* SrAuAs (space group P6₃/mmc, no. 194), -1.5% biaxial strain parallel to (10-10): PET-OMat-S (machine-learned potential) volume 25.0 Å³/atom
* Ge₂Si (space group Cmcm, no. 63): hybrid DFT (HSE06) calculated band gap 0.68 eV
* TiHfCN (space group R3m, no. 160), uniaxial strain ∥ [0001]: -1.5%: DFT (PBEsol) lattice constant a 3.137 Å, lattice constant c 15.02 Å, density 9.823 g/cm³, mean distance to the nearest neighbour 2.181 Å, shortest distance from Hf to its first shell of neighbours 2.233 Å, longest distance from Hf to its first shell of neighbours 2.239 Å
* rock-salt GeSe (space group Fm-3m): DFT (r2SCAN) longitudinal speed of sound in a polycrystal 4.786 km/s, transverse speed of sound in a polycrystal 2.959 km/s, elastic Debye temperature 345.9 K
* CuAu-ordered Ga₂SbAs (space group P-4m2, no. 115), +1.6% biaxial strain parallel to (110): MACE-MPA-0 (machine-learned potential) (remark: without LO-TO splitting) highest zone-center phonon frequency 222 cm-1
* WS₂ (space group P6₃/mmc, no. 194), -1.2% biaxial strain parallel to (0001): hybrid DFT (HSE06) calculated band gap 1.39 eV; vs experimental value: unstrained WS2 (2H, P63/mmc): band gap 1.35 eV (single crystal, 300 K, indirect, optical absorption)
* Lu2Si2O7 (space group Fd-3m), +1% uniaxial strain along [110]: HSE06@PBE calculated band gap 7.12 eV; vs experimental value: unstrained Lu2Si2O7 (C2/m): optical gap 7.15 eV (10 K, exciton peak in synchrotron VUV luminescence excitation)
* MoW₃S₈ (space group Imm2, no. 44): GFN1-xTB (tight binding) mean electron effective mass 0.82 m_e
* K4Ga4SSe7 (space group P3m1): DFT (LDA) density of states within about 0.4 eV of the Fermi level 0.909 states/eV per atom
* In2Al2As3Bi (space group Pm): DFT (PBEsol) formation energy -0.17 eV/atom
* HfZrGe₂O₈ (space group Cm, no. 8): DFT (PBE) calculated band gap 2.79 eV
* NbOTe (space group Pmn2₁, no. 31), at p = 20 GPa: rSCAN density of states within about 0.2 eV of the Fermi level 0.509 states/eV per atom
* CuVTiO₄ (space group C2/m, no. 12): PBE+U formation energy -2.49 eV/atom
* WMoS₂Se₂, isolated sheet: HSE06@PBE calculated band gap 1.99 eV
* TiTaCSi (space group R3m, no. 160), at p = 6 GPa: DFT (PBEsol) density of states within about 0.2 eV of the Fermi level 0.560 states/eV per atom, mean Fermi velocity 4.520 10⁵ m/s
* Sr₃CdMn₄O₈ (space group Pmmm, no. 47): DFT (r2SCAN) largest spin moment on one atom 3.890 μB
* Sr₂HfSnO₆ (space group I4/m, no. 87): SevenNet-0 (machine-learned potential) lowest optical phonon at the zone centre (negative if imaginary) -79.96 cm⁻¹
* Hf2SnSiO8 (space group I-4m2): SevenNet-l3i5 (machine-learned potential) elastic constant C44 46.79 GPa, Poisson's ratio (Hill average) 0.345, longitudinal speed of sound in a polycrystal 6.314 km/s, transverse speed of sound in a polycrystal 3.075 km/s, elastic Debye temperature 446.8 K
* NaNbO₃ (space group R3c, no. 161), +1.6% biaxial strain parallel to (0001): PET-OMat-S (machine-learned potential) volume 12.9 Å³/atom; vs experimental value: unstrained NaNbO3 (R3c): volume 11.93 Å³/atom (84 K, diffraction)
* CsGaOSe (space group Pmm2), at 0.5 GPa: DFT (LDA) density of states within about 0.2 eV of the Fermi level 0.242 states/eV per atom, mean Fermi velocity 3.484 10⁵ m/s
* SnGeO₄, isolated sheet: PET-MAD-S 1.6 (machine-learned potential) lowest optical phonon at the zone centre (negative if imaginary) 126.0 cm⁻¹
* ReSnS₂Te₂ (space group P-6m2, no. 187): rev-vdW-DF2 density of states within about 0.2 eV of the Fermi level 0.540 states/eV per atom, spin polarisation near the Fermi level 3.68 %, largest spin moment on one atom 0.174 μB
* In₄NP₃ (space group R3m, no. 160), uniaxial strain ∥ [1-100]: -2%: hybrid DFT (HSE06) (remark: doubtful: the step to a band edge, which was taken from another method's bands, may not hold here) calculated band gap 0.00 eV
* Hf₂NbN₃ (space group P-3m1, no. 164), uniaxial strain ∥ [0001]: +3%: DFT (PBE) (remark: doubtful) energy relative to the unstrained cell 9.759 meV/atom